Relaxed structures from a DFT study of interstitial Ti in Sc2O3 (Ia-3)

They can include metastable forms and reference structures, such as a clean host or a free molecule. Learned potentials proposed many of the starting structures, and made any amorphous part.

A periodic cell (O48Sc32Ti, charge +3, atomic moments summing to 0.9 μB), relaxed in r2SCAN with forces of up to 0.20 eV/Å left:
81
Lattice="0 0 -9.8336 0 9.8336 0 9.8336 0 0" pbc="T T T"
Sc 0.052 4.889 -9.824
O 3.535 1.3 -8.919
O 6.3 3.655 -8.94
O 1.461 6.187 -8.885
O 8.309 8.521 -8.798
O 8.885 1.415 -8.556
O 3.929 8.444 -8.57
O 6.193 0.984 -8.45
O 0.967 3.505 -8.536
O 3.653 4.007 -8.469
O 6.005 6.511 -8.546
O 1.279 8.935 -8.477
O 8.578 5.977 -8.308
Sc 4.888 2.47 -7.742
Sc 0.262 7.367 -7.713
Sc 2.797 0.047 -7.405
Sc 7.693 0.184 -7.38
Sc 7.076 4.715 -7.384
Sc 2.137 4.855 -7.36
Ti 7.385 7.366 -7.382
Sc 0.047 2.43 -7.022
Sc 4.671 7.365 -7.048
O 6.191 8.755 -6.456
O 1.281 0.892 -6.295
O 8.576 3.916 -6.313
O 3.655 5.798 -6.286
O 3.969 1.395 -6.228
O 5.885 3.483 -6.207
O 1.007 6.29 -6.192
O 8.763 8.222 -6.216
O 6.461 6.211 -5.965
O 3.474 8.549 -5.879
O 8.469 1.243 -5.824
O 1.402 3.6 -5.847
Sc 4.883 0.011 -4.94
Sc 2.461 2.09 -4.911
Sc 7.401 2.777 -4.89
Sc 0.023 4.888 -4.91
Sc 4.944 4.872 -4.905
Sc 2.475 7 -4.874
Sc 0.023 9.811 -4.881
Sc 7.348 7.675 -4.666
O 6.295 1.272 -4.021
O 3.554 3.62 -4
O 1.404 8.517 -3.971
O 8.446 6.168 -3.93
O 3.632 0.917 -3.551
O 0.926 1.357 -3.634
O 8.918 3.503 -3.625
O 4.019 6.285 -3.64
O 5.806 8.471 -3.641
O 6.232 3.953 -3.526
O 1.31 5.83 -3.529
O 8.552 8.866 -3.496
Sc 4.916 2.447 -2.827
Sc 0.052 7.344 -2.803
Sc 2.107 0.002 -2.463
Sc 7.019 0.049 -2.477
Sc 2.827 4.897 -2.468
Sc 7.753 4.852 -2.454
Sc 0.022 2.453 -2.104
Sc 4.884 7.388 -2.126
O 8.539 0.947 -1.404
O 1.303 3.984 -1.379
O 6.216 5.866 -1.436
O 3.626 8.904 -1.402
O 5.852 1.396 -1.305
O 4.011 3.544 -1.296
O 8.962 6.263 -1.289
O 0.917 8.448 -1.289
O 3.533 6.215 -0.959
O 6.324 8.565 -1.001
O 1.382 1.28 -0.931
O 8.475 3.628 -0.91
Sc 7.42 7.056 -0.263
Sc 2.461 7.735 -0.056
Sc 4.914 0.011 -0.02
Sc 9.827 0.028 -0.025
Sc 7.37 2.122 -0.04
Sc 2.473 2.809 -0.02
Sc 4.914 4.923 -0.047

A periodic cell (O96Sc64Ti, charge +4), relaxed in r2SCAN:
161
Lattice="-9.8336 -9.8336 0 -9.8336 0 -9.8336 0 -9.8336 -9.8336" pbc="T T T"
O -11.287 -11.187 -18.7
Ti -18.487 -18.486 -18.486
O -13.812 -13.364 -18.372
O -16.029 -15.666 -18.322
Sc -12.642 -14.763 -17.194
Sc -11.958 -9.864 -17.181
Sc -14.753 -12.291 -16.863
Sc -9.977 -7.199 -16.667
O -8.52 -8.818 -16.441
O -16.038 -13.831 -16.153
O -13.452 -10.775 -16.147
O -15.666 -18.322 -16.029
O -13.832 -16.154 -16.038
O -10.759 -11.216 -16.046
O -18.322 -16.029 -15.666
O -13.358 -13.465 -15.69
O -11.226 -8.516 -15.712
Sc -12.292 -16.863 -14.752
Sc -17.195 -12.641 -14.763
Sc -14.738 -14.738 -14.737
Sc -12.303 -11.956 -14.742
Sc -9.864 -9.864 -14.728
Sc -7.342 -7.7 -14.742
O -13.364 -18.372 -13.811
O -16.154 -16.038 -13.832
O -11.231 -13.46 -13.803
O -8.451 -11.12 -13.849
O -13.351 -8.55 -13.817
O -10.775 -16.147 -13.452
O -15.69 -13.358 -13.465
O -13.803 -11.231 -13.461
O -8.888 -8.437 -13.548
O -10.776 -6.31 -13.468
O -13.465 -15.691 -13.358
O -18.372 -13.812 -13.363
O -11.114 -10.756 -13.373
O -6.208 -8.886 -13.361
O -8.55 -13.818 -13.35
Sc -14.762 -17.195 -12.641
Sc -9.829 -12.294 -12.645
Sc -16.863 -14.753 -12.292
Sc -11.956 -14.742 -12.302
Sc -12.645 -9.83 -12.294
Sc -7.72 -9.84 -12.299
Sc -2.866 -9.838 -12.332
Sc -11.941 -4.922 -12.289
Sc -9.864 -17.181 -11.958
Sc -14.742 -12.302 -11.955
Sc -9.836 -7.379 -11.959
Sc -4.922 -12.289 -11.941
O -11.187 -18.699 -11.286
O -8.516 -15.713 -11.226
O -13.461 -13.803 -11.231
O -18.7 -11.286 -11.187
O -16.046 -10.758 -11.216
O -6.199 -10.774 -11.226
O -11.134 -8.89 -11.235
O -8.549 -5.856 -11.237
O -10.756 -13.373 -11.113
O -8.891 -11.236 -11.134
O -13.849 -8.451 -11.12
O -3.999 -8.43 -11.119
O -5.862 -6.299 -11.131
O -10.769 -3.49 -11.117
O -11.217 -16.046 -10.758
O -16.147 -13.452 -10.774
O -6.31 -13.468 -10.775
O -13.374 -11.114 -10.756
O -3.491 -11.118 -10.77
O -8.446 -8.552 -10.804
O -11.226 -6.199 -10.775
Sc -7.199 -16.668 -9.976
Sc -9.864 -14.728 -9.864
Sc -17.181 -11.958 -9.864
Sc -14.728 -9.864 -9.864
Sc -2.524 -7.706 -9.875
Sc -12.294 -12.645 -9.829
Sc -7.38 -11.959 -9.836
Sc -9.84 -9.839 -9.839
Sc -4.922 -9.847 -9.825
Sc -12.3 -7.72 -9.839
Sc -7.379 -7.037 -9.842
Sc -9.825 -4.922 -9.847
Sc -4.928 -4.921 -9.841
Sc -12.332 -2.866 -9.837
O -8.437 -13.548 -8.887
O -11.237 -11.134 -8.89
O -6.301 -8.555 -8.895
O -13.361 -6.208 -8.886
O -3.527 -6.205 -8.907
O -8.454 -3.559 -8.877
O -16.441 -8.52 -8.817
O -0.733 -8.566 -8.595
O -10.804 -8.446 -8.552
O -8.896 -6.301 -8.555
O -8.595 -0.733 -8.566
O -8.818 -16.441 -8.52
O -11.121 -13.849 -8.45
O -13.818 -13.351 -8.55
O -15.713 -11.226 -8.516
O -5.857 -11.236 -8.55
O -3.56 -8.877 -8.453
O -8.552 -10.804 -8.446
O -13.548 -8.888 -8.436
O -6.207 -5.858 -8.447
O -11.12 -3.999 -8.429
Sc -9.84 -12.3 -7.719
Sc -4.929 -7.379 -7.725
Sc -14.743 -7.342 -7.7
Sc -9.875 -2.523 -7.706
Sc -11.959 -9.836 -7.379
Sc -7.037 -9.841 -7.378
Sc -7.725 -4.929 -7.379
Sc -2.852 -4.899 -7.388
Sc -7.7 -14.743 -7.341
Sc -16.668 -9.976 -7.199
Sc -9.842 -7.379 -7.036
Sc -4.882 -2.509 -7.002
O -13.468 -10.776 -6.31
O -8.556 -8.896 -6.3
O -11.131 -5.862 -6.299
O -1.35 -5.758 -6.253
O -6.213 -3.989 -6.309
O -8.886 -13.361 -6.207
O -10.775 -11.226 -6.199
O -5.858 -8.447 -6.206
O -3.99 -6.31 -6.212
O -8.907 -3.527 -6.205
O -6.299 -11.131 -5.862
O -11.237 -8.549 -5.856
O -8.448 -6.207 -5.858
O -3.526 -3.628 -5.85
O -6.254 -1.35 -5.758
Sc -12.289 -11.941 -4.922
Sc -9.847 -9.825 -4.922
Sc -4.921 -9.841 -4.928
Sc -7.379 -7.725 -4.928
Sc -2.509 -7.002 -4.881
Sc -9.841 -4.928 -4.921
Sc -4.925 -4.925 -4.924
Sc -0.005 -4.868 -4.873
Sc -7.388 -2.851 -4.899
Sc -4.873 -0.005 -4.867
O -8.43 -11.12 -3.999
O -6.31 -6.212 -3.989
O -1.405 -3.625 -3.974
O -8.877 -8.454 -3.559
O -5.85 -3.526 -3.628
O -3.974 -1.405 -3.625
O -11.118 -10.77 -3.49
O -6.205 -8.907 -3.527
O -3.628 -5.851 -3.526
Sc -9.838 -12.332 -2.866
Sc -4.899 -7.388 -2.85
Sc -7.706 -9.875 -2.523
Sc -7.002 -4.881 -2.509
O -3.625 -3.974 -1.405
O -5.758 -6.253 -1.349
O -8.566 -8.595 -0.732
Sc -0.36 -0.36 -0.36
Sc -4.868 -4.873 -0.005

A periodic cell (O96Sc64Ti, charge +2, atomic moments summing to 1.8 μB), relaxed in r2SCAN with forces of up to 0.13 eV/Å left:
161
Lattice="-9.8336 -9.8336 0 -9.8336 0 -9.8336 0 -9.8336 -9.8336" pbc="T T T"
O -11.307 -11.123 -18.645
O -13.728 -13.277 -18.378
O -16.034 -15.665 -18.28
Sc -12.646 -14.952 -17.229
Ti -12.294 -12.291 -17.21
Sc -11.939 -9.63 -17.19
Sc -14.954 -12.311 -16.855
Sc -9.806 -7.352 -16.844
O -13.462 -10.856 -16.224
O -16.055 -13.848 -16.115
O -8.551 -8.918 -16.137
O -15.699 -18.273 -16.045
O -13.811 -16.181 -16.035
O -10.858 -11.305 -16.041
O -13.278 -13.459 -15.774
O -18.271 -16.047 -15.682
O -11.198 -8.529 -15.652
Sc -12.277 -16.882 -14.727
Sc -14.743 -14.774 -14.734
Sc -17.232 -12.657 -14.722
Sc -9.818 -9.841 -14.726
Sc -7.374 -7.733 -14.745
Sc -12.313 -11.937 -14.549
O -13.362 -18.379 -13.814
O -16.131 -16.037 -13.823
O -11.232 -13.468 -13.784
O -8.442 -11.129 -13.81
O -13.363 -8.551 -13.836
O -10.766 -16.143 -13.462
O -15.666 -13.363 -13.467
O -8.908 -8.454 -13.464
O -10.766 -6.313 -13.453
O -13.455 -15.69 -13.358
O -18.371 -13.819 -13.353
O -8.546 -13.818 -13.355
O -13.851 -11.198 -13.448
O -6.211 -8.894 -13.36
O -11.118 -10.772 -13.319
Sc -14.757 -17.214 -12.644
Sc -9.811 -12.306 -12.617
Sc -16.85 -14.754 -12.29
Sc -11.94 -14.76 -12.269
Sc -12.656 -9.805 -12.27
Sc -7.727 -9.827 -12.287
Sc -2.81 -9.823 -12.315
Sc -11.927 -4.945 -12.314
Sc -4.94 -12.277 -11.966
Sc -9.826 -17.204 -11.94
Sc -14.759 -12.292 -11.926
Sc -9.829 -7.377 -11.934
O -11.129 -18.726 -11.226
O -8.54 -15.69 -11.223
O -13.461 -13.806 -11.231
O -16.047 -10.765 -11.229
O -6.205 -10.766 -11.227
O -11.128 -8.884 -11.227
O -8.546 -5.844 -11.213
O -10.766 -13.361 -11.11
O -18.753 -11.221 -11.116
O -8.897 -11.222 -11.121
O -13.818 -8.438 -11.131
O -3.984 -8.44 -11.122
O -5.855 -6.307 -11.127
O -10.734 -3.552 -11.137
O -11.222 -16.037 -10.771
O -16.144 -13.455 -10.782
O -6.31 -13.454 -10.773
O -13.36 -11.115 -10.773
O -3.52 -11.115 -10.8
O -8.443 -8.54 -10.773
O -11.22 -6.199 -10.749
Sc -12.272 -2.812 -10.037
Sc -9.842 -19.642 -9.85
Sc -17.187 -11.927 -9.861
Sc -2.473 -7.7 -9.857
Sc -7.377 -16.85 -9.838
Sc -14.747 -14.743 -9.834
Sc -9.833 -14.746 -9.826
Sc -12.29 -12.637 -9.83
Sc -7.399 -11.94 -9.844
Sc -14.75 -9.834 -9.833
Sc -9.842 -9.832 -9.829
Sc -4.928 -9.822 -9.845
Sc -12.292 -7.741 -9.843
Sc -7.371 -7.023 -9.841
Sc -9.809 -4.933 -9.826
O -8.437 -13.461 -8.889
O -11.232 -11.119 -8.891
O -16.148 -8.536 -8.901
O -6.312 -8.545 -8.9
O -13.386 -6.22 -8.933
O -3.53 -6.194 -8.902
O -8.403 -3.632 -8.895
O -15.69 -11.222 -8.551
O -5.884 -11.23 -8.552
O -8.886 -16.144 -8.539
O -13.811 -13.352 -8.547
O -10.779 -8.435 -8.544
O -0.939 -8.402 -8.549
O -8.895 -6.309 -8.539
O -8.531 -0.901 -8.468
O -11.121 -13.808 -8.436
O -8.558 -10.766 -8.445
O -13.47 -8.894 -8.443
O -3.636 -8.867 -8.436
O -6.205 -5.853 -8.445
O -11.125 -3.893 -8.362
Sc -9.838 -12.289 -7.72
Sc -14.779 -7.397 -7.74
Sc -4.928 -7.352 -7.727
Sc -9.632 -2.438 -7.729
Sc -7.742 -14.759 -7.375
Sc -16.843 -9.824 -7.374
Sc -11.948 -9.834 -7.372
Sc -7.051 -9.81 -7.389
Sc -7.702 -4.939 -7.361
Sc -2.805 -4.914 -7.378
Sc -9.823 -7.397 -7.023
Sc -4.916 -2.46 -7.029
O -13.465 -10.774 -6.314
O -8.546 -8.896 -6.305
O -11.115 -5.881 -6.315
O -1.282 -5.854 -6.307
O -6.195 -3.984 -6.304
O -8.896 -13.36 -6.199
O -10.775 -11.23 -6.202
O -5.856 -8.441 -6.212
O -3.972 -6.315 -6.206
O -8.869 -3.519 -6.198
O -6.349 -11.118 -5.855
O -3.52 -3.63 -5.858
O -6.315 -1.289 -5.86
O -11.222 -8.555 -5.849
O -8.44 -6.205 -5.849
Sc -12.295 -11.946 -4.919
Sc -14.752 -9.837 -4.924
Sc -9.838 -9.84 -4.915
Sc -4.942 -9.817 -4.925
Sc -7.38 -7.727 -4.909
Sc -2.459 -7.009 -4.908
Sc -9.823 -4.927 -4.905
Sc -4.91 -4.918 -4.92
Sc -0.001 -4.916 -4.917
Sc -7.353 -2.81 -4.905
O -8.442 -11.129 -3.967
O -6.308 -6.211 -3.976
O -1.391 -3.634 -3.978
O -8.895 -8.443 -3.623
O -5.855 -3.528 -3.628
O -3.986 -1.388 -3.64
O -11.123 -10.778 -3.518
O -6.205 -8.907 -3.537
O -3.622 -5.867 -3.524
Sc -9.825 -12.292 -2.824
Sc -4.921 -7.374 -2.817
Sc -7.734 -9.83 -2.46
Sc -7.023 -4.924 -2.462
O -3.633 -3.979 -1.432
O -5.843 -6.297 -1.286
O -8.453 -8.547 -0.927
Sc -4.934 -4.909 -0.024

A periodic cell (O96Sc64Ti), relaxed in r2SCAN:
161
Lattice="-9.8336 -9.8336 0 -9.8336 0 -9.8336 0 -9.8336 -9.8336" pbc="T T T"
O -11.265 -11.115 -18.673
O -13.756 -13.32 -18.386
O -16.04 -15.678 -18.271
Sc -12.647 -14.895 -17.233
Ti -12.292 -12.292 -17.209
Sc -11.938 -9.691 -17.185
Sc -14.894 -12.316 -16.855
Sc -9.818 -7.362 -16.849
O -13.47 -10.829 -16.181
O -16.072 -13.855 -16.104
O -8.546 -8.906 -16.147
O -15.7 -18.279 -16.044
O -13.82 -16.204 -16.022
O -10.829 -11.264 -16.03
O -18.276 -16.042 -15.683
O -13.32 -13.47 -15.745
O -11.188 -8.513 -15.646
Sc -14.726 -14.753 -14.757
Sc -12.281 -16.875 -14.734
Sc -17.223 -12.652 -14.735
Sc -9.84 -9.859 -14.749
Sc -7.382 -7.734 -14.747
Sc -12.317 -11.938 -14.607
O -13.365 -18.383 -13.817
O -16.139 -16.041 -13.817
O -11.215 -13.475 -13.785
O -8.437 -11.135 -13.809
O -13.354 -8.546 -13.823
O -10.764 -16.151 -13.451
O -15.679 -13.354 -13.462
O -8.903 -8.447 -13.46
O -10.766 -6.308 -13.459
O -13.451 -15.692 -13.353
O -18.377 -13.819 -13.358
O -13.856 -11.188 -13.43
O -6.211 -8.898 -13.361
O -8.536 -13.822 -13.349
O -11.105 -10.765 -13.297
Sc -14.758 -17.206 -12.652
Sc -9.818 -12.304 -12.625
Sc -16.85 -14.754 -12.298
Sc -11.934 -14.759 -12.278
Sc -12.651 -9.818 -12.278
Sc -7.736 -9.828 -12.296
Sc -2.818 -9.826 -12.306
Sc -11.933 -4.933 -12.305
Sc -4.934 -12.281 -11.958
Sc -9.826 -17.213 -11.932
Sc -14.757 -12.289 -11.931
Sc -9.831 -7.37 -11.934
O -11.134 -18.726 -11.231
O -8.54 -15.688 -11.222
O -13.456 -13.808 -11.231
O -16.042 -10.766 -11.225
O -6.215 -10.764 -11.233
O -11.128 -8.883 -11.221
O -8.543 -5.85 -11.221
O -10.729 -3.563 -11.154
O -10.763 -13.359 -11.108
O -18.74 -11.231 -11.121
O -8.9 -11.22 -11.119
O -13.818 -8.444 -11.125
O -3.987 -8.435 -11.132
O -5.852 -6.307 -11.126
O -11.219 -16.036 -10.768
O -16.138 -13.456 -10.783
O -6.315 -13.45 -10.773
O -13.356 -11.121 -10.763
O -3.536 -11.11 -10.799
O -8.444 -8.542 -10.77
O -11.23 -6.205 -10.762
Sc -12.268 -2.813 -9.977
Sc -2.47 -7.709 -9.85
Sc -7.369 -16.851 -9.836
Sc -9.828 -14.75 -9.824
Sc -14.75 -14.742 -9.84
Sc -4.911 -14.725 -9.834
Sc -12.289 -12.641 -9.832
Sc -17.196 -11.933 -9.849
Sc -7.39 -11.934 -9.841
Sc -14.748 -9.837 -9.831
Sc -9.844 -9.828 -9.832
Sc -4.926 -9.826 -9.843
Sc -0.026 -9.832 -9.827
Sc -12.297 -7.736 -9.84
Sc -7.379 -7.016 -9.841
Sc -9.833 -4.911 -9.808
O -8.438 -13.456 -8.89
O -11.232 -11.119 -8.892
O -16.143 -8.542 -8.901
O -6.317 -8.536 -8.903
O -13.397 -6.238 -8.939
O -3.527 -6.193 -8.905
O -8.382 -3.646 -8.902
O -5.883 -11.215 -8.557
O -0.932 -8.381 -8.562
O -8.885 -16.14 -8.54
O -13.811 -13.354 -8.547
O -15.682 -11.228 -8.547
O -3.642 -8.87 -8.452
O -10.778 -8.436 -8.538
O -8.894 -6.316 -8.534
O -8.514 -0.896 -8.479
O -11.121 -13.809 -8.437
O -8.56 -10.764 -8.443
O -13.466 -8.905 -8.439
O -6.203 -5.851 -8.448
O -11.116 -3.923 -8.403
Sc -9.836 -12.289 -7.724
Sc -14.767 -7.389 -7.735
Sc -4.926 -7.362 -7.734
Sc -9.692 -2.435 -7.729
Sc -7.737 -14.757 -7.372
Sc -16.849 -9.827 -7.379
Sc -11.944 -9.834 -7.371
Sc -7.043 -9.818 -7.386
Sc -7.71 -4.934 -7.364
Sc -2.809 -4.917 -7.379
Sc -9.826 -7.389 -7.016
Sc -4.918 -2.462 -7.026
O -13.465 -10.775 -6.313
O -8.549 -8.9 -6.302
O -11.109 -5.881 -6.298
O -1.287 -5.846 -6.312
O -6.193 -3.988 -6.307
O -8.905 -13.356 -6.203
O -10.776 -11.23 -6.202
O -5.857 -8.436 -6.216
O -3.973 -6.315 -6.212
O -8.87 -3.537 -6.193
O -3.521 -3.631 -5.859
O -6.316 -1.296 -5.86
O -6.37 -11.105 -5.847
O -11.225 -8.558 -5.846
O -8.434 -6.216 -5.846
Sc -12.297 -11.944 -4.918
Sc -9.835 -9.843 -4.91
Sc -4.918 -9.84 -4.942
Sc -7.372 -7.736 -4.909
Sc -2.455 -7.015 -4.91
Sc -9.824 -4.927 -4.907
Sc -4.908 -4.924 -4.917
Sc -0.004 -4.914 -4.919
Sc -7.362 -2.819 -4.908
Sc -4.924 -0.001 -4.926
O -8.447 -11.129 -3.967
O -6.307 -6.211 -3.979
O -1.396 -3.631 -3.987
O -8.898 -8.446 -3.624
O -5.852 -3.532 -3.63
O -3.99 -1.392 -3.642
O -11.129 -10.778 -3.519
O -6.208 -8.903 -3.529
O -3.623 -5.868 -3.529
Sc -9.828 -12.296 -2.819
Sc -4.92 -7.383 -2.817
Sc -7.734 -9.832 -2.453
Sc -7.015 -4.925 -2.454
O -3.646 -3.986 -1.453
O -5.847 -6.306 -1.29
O -8.445 -8.544 -0.933

A periodic cell (O96Sc64Ti, charge -2), relaxed in r2SCAN:
161
Lattice="-9.8336 -9.8336 0 -9.8336 0 -9.8336 0 -9.8336 -9.8336" pbc="T T T"
Sc -9.853 -9.851 -19.65
Sc -14.734 -14.731 -19.649
O -11.199 -11.127 -18.702
O -13.785 -13.389 -18.374
O -16.043 -15.69 -18.272
Sc -12.638 -14.848 -17.196
Ti -12.292 -12.293 -17.209
Sc -11.945 -9.737 -17.222
Sc -14.847 -12.279 -16.863
Sc -9.828 -7.372 -16.852
O -16.088 -13.852 -16.119
O -13.458 -10.802 -16.119
O -8.541 -8.896 -16.146
O -15.694 -18.278 -16.04
O -13.826 -16.2 -16.013
O -10.799 -11.197 -16.044
O -18.281 -16.042 -15.685
O -13.384 -13.459 -15.716
O -11.202 -8.496 -15.651
Sc -14.731 -14.735 -14.768
Sc -9.87 -14.715 -14.787
Sc -14.733 -9.851 -14.772
Sc -9.849 -9.855 -14.769
Sc -12.285 -16.875 -14.734
Sc -17.212 -12.65 -14.746
Sc -12.278 -11.949 -14.655
Sc -7.381 -7.73 -14.747
O -13.367 -18.387 -13.82
O -16.151 -16.044 -13.805
O -8.423 -11.126 -13.799
O -13.353 -8.542 -13.812
O -11.215 -13.476 -13.744
O -10.769 -16.149 -13.455
O -15.689 -13.355 -13.458
O -8.89 -8.435 -13.459
O -10.767 -6.303 -13.46
O -18.377 -13.819 -13.363
O -8.539 -13.816 -13.352
O -13.85 -11.2 -13.414
O -6.207 -8.901 -13.363
O -13.459 -15.703 -13.341
O -11.095 -10.76 -13.304
Sc -14.754 -17.209 -12.647
Sc -9.816 -12.299 -12.627
Sc -16.855 -14.756 -12.297
Sc -11.935 -14.762 -12.28
Sc -12.648 -9.83 -12.29
Sc -7.729 -9.831 -12.293
Sc -2.815 -9.824 -12.305
Sc -11.935 -4.923 -12.295
Sc -4.934 -12.287 -11.957
Sc -9.828 -17.211 -11.938
Sc -14.753 -12.291 -11.934
Sc -9.828 -7.372 -11.939
O -11.124 -18.717 -11.244
O -8.542 -15.686 -11.221
O -13.455 -13.81 -11.227
O -16.04 -10.768 -11.221
O -6.211 -10.771 -11.232
O -11.123 -8.891 -11.223
O -8.541 -5.864 -11.234
O -10.734 -3.553 -11.171
O -10.759 -13.354 -11.097
O -18.729 -11.231 -11.126
O -8.902 -11.218 -11.115
O -13.815 -8.45 -11.125
O -3.98 -8.437 -11.129
O -5.848 -6.305 -11.124
O -11.216 -16.032 -10.765
O -16.139 -13.461 -10.777
O -6.327 -13.461 -10.784
O -13.353 -11.124 -10.757
O -3.534 -11.11 -10.839
O -8.445 -8.546 -10.767
O -11.23 -6.21 -10.773
Sc -2.465 -7.711 -9.851
Sc -12.305 -2.803 -9.93
Sc -7.369 -16.856 -9.838
Sc -9.827 -14.752 -9.826
Sc -14.751 -14.744 -9.84
Sc -12.288 -12.644 -9.832
Sc -17.206 -11.937 -9.839
Sc -7.387 -11.936 -9.843
Sc -4.881 -9.87 -9.799
Sc -14.747 -9.839 -9.831
Sc -9.842 -9.828 -9.834
Sc -12.296 -7.735 -9.838
Sc -7.375 -7.022 -9.838
Sc -9.851 -4.902 -9.813
O -8.441 -13.456 -8.892
O -11.234 -11.122 -8.894
O -16.137 -8.544 -8.9
O -6.317 -8.54 -8.896
O -13.381 -6.256 -8.934
O -3.519 -6.181 -8.909
O -8.385 -3.656 -8.909
O -5.919 -11.214 -8.558
O -0.925 -8.386 -8.572
O -8.889 -16.142 -8.544
O -13.812 -13.352 -8.546
O -15.674 -11.231 -8.545
O -3.64 -8.83 -8.453
O -10.776 -8.442 -8.538
O -8.883 -6.332 -8.545
O -6.198 -5.85 -8.451
O -11.125 -3.95 -8.467
O -8.497 -0.9 -8.465
O -11.122 -13.811 -8.434
O -8.57 -10.762 -8.436
O -13.463 -8.913 -8.438
Sc -9.836 -12.289 -7.726
Sc -14.755 -7.38 -7.732
Sc -4.927 -7.366 -7.732
Sc -9.737 -2.473 -7.721
Sc -7.734 -14.755 -7.372
Sc -16.85 -9.831 -7.38
Sc -11.941 -9.836 -7.371
Sc -7.041 -9.818 -7.382
Sc -7.709 -4.935 -7.368
Sc -2.81 -4.916 -7.38
Sc -9.823 -7.387 -7.019
Sc -4.916 -2.463 -7.024
O -13.463 -10.774 -6.317
O -8.553 -8.902 -6.3
O -11.11 -5.923 -6.298
O -1.288 -5.839 -6.314
O -6.18 -3.991 -6.314
O -8.911 -13.355 -6.205
O -10.773 -11.234 -6.204
O -5.867 -8.421 -6.207
O -3.974 -6.31 -6.214
O -8.83 -3.538 -6.193
O -8.434 -6.212 -5.854
O -3.516 -3.63 -5.857
O -6.309 -1.297 -5.858
O -6.366 -11.097 -5.842
O -11.231 -8.571 -5.844
Sc -9.837 -14.747 -4.92
Sc -12.296 -11.942 -4.919
Sc -9.833 -9.842 -4.911
Sc -7.375 -7.73 -4.914
Sc -2.454 -7.017 -4.913
Sc -4.908 -4.924 -4.917
Sc -7.363 -2.817 -4.907
Sc -4.923 -0.001 -4.925
O -8.445 -11.126 -3.973
O -6.304 -6.207 -3.984
O -1.397 -3.629 -3.995
O -3.992 -1.398 -3.654
O -8.901 -8.448 -3.628
O -5.848 -3.535 -3.636
O -11.129 -10.777 -3.524
O -6.209 -8.889 -3.517
O -3.627 -5.862 -3.528
Sc -9.83 -12.296 -2.817
Sc -4.921 -7.382 -2.812
Sc -7.727 -9.831 -2.454
Sc -7.02 -4.923 -2.458
O -3.654 -3.992 -1.447
O -5.859 -6.318 -1.293
O -8.432 -8.543 -0.946
